Computed values

Sc$_{2}$N (space group P6$_{3}$mc); DFT (r2SCAN); imaginary dielectric function ε$_{2}$ (interband only) at 3 eV: 5.5; imaginary dielectric function ε$_{2}$ (interband only) at 5 eV: 6.7
Cs$_{2}$Tl$_{3}$InI$_{6}$ (space group C2/m); r2SCAN+rVV10; mean atomic volume: 46.4 Å³ per atom
InGaTeO$_{6}$ (space group P-31c); DFT (r2SCAN); stiffness matrix element C$_{11}$: 327 GPa; stiffness matrix element C$_{12}$: 149 GPa; stiffness matrix element C$_{13}$: 111 GPa; stiffness matrix element C$_{33}$: 222 GPa; stiffness matrix element C$_{44}$: 82.7 GPa; stiffness matrix element C$_{15}$: 9.0 GPa
Ba$_{12}$RhPt$_{5}$ (space group C2/m); r2SCAN+rVV10; resistivity × MFP, worst axis: 70.0 ×10⁻¹⁶ Ω m²
Ag$_{2}$Hg$_{7}$P$_{8}$Br$_{6}$ (space group C2/m); DFT (r2SCAN); mean atomic volume: 24.8 Å³ per atom [measured: volume 24.31 Å³/atom (173 K, diffraction)]
Zr$_{2}$TaAl (space group P4/mmm); DFT (r2SCAN); R(450 nm): 58 %; R(550 nm): 50 %; R(633 nm): 50 %; R(650 nm): 51 %
BaIn$_{2}$ThCl$_{8}$ (space group Pmmm); r2SCAN+rVV10; m$_{e}$* along a: 4.0 m0
NaMnP2O7 (space group P21); r2SCAN+U; P–O nearest-neighbor distance: 1.50 angstrom; Mn–O nearest-neighbor distance: 1.93 angstrom; Na–O nearest-neighbor distance: 2.33 angstrom